With r2SCAN+rVV10, we obtain for Al2BiAsO6 in P-3 an average volume per atom of 13.3 Å³/atom. With r2SCAN, we obtain for cadmium diphosphate in C2/m an average volume per atom of 12.5 Å³/atom. In the lab, Cd2P2O7 (P-1) shows a volume of 12.12 Å³/atom (292 K, diffraction). Calculations on Lu3Eu3O2N4 in P4/mmm with r2SCAN yield an average volume per atom of 14.7 Å³/atom. Calculations on Co2B2O5 in C2 with r2SCAN+U yield an average volume per atom of 13.5 Å³/atom. When Co2B2O5 (P-1) is measured, the volume is 9.05 Å³/atom (diffraction). With PBE, we obtain for Ga3Nb2Hf3 in P63/mcm an average volume per atom of 18.6 Å³/atom. Measurements on Ga3Nb2Hf3 (P63/mcm) find a volume of 18.30 Å³/atom (diffraction). With PBE, we obtain for Cu2GdSi2 in I4/mmm an average volume per atom of 16.1 Å³/atom. In experiments on it, the volume is 15.37 Å³/atom (diffraction). With r2SCAN, we obtain for Pt2NpGeSi in P4/nmm an average volume per atom of 18.2 Å³/atom. With r2SCAN, we obtain for osmium ditelluride in Pa-3 an average volume per atom of 22.3 Å³/atom. When OsTe2 (Pa-3) is measured, the volume is 21.81 Å³/atom (diffraction). Calculations on EuZrB2O6 in P21/m with r2SCAN yield an average volume per atom of 11.3 Å³/atom. Calculations on barium aluminum pentafluoride in Cmcm with r2SCAN yield an average volume per atom of 14.6 Å³/atom. In experiments on BaAlF5 (P212121), the volume is 13.55 Å³/atom (diffraction). With LDA, we obtain for lithium borocarbide in P-6m2 an average volume per atom of 7.3 Å³/atom. Calculations on Nb2TiBr6 in P1 with r2SCAN+rVV10 yield an average volume per atom of 25.4 Å³/atom.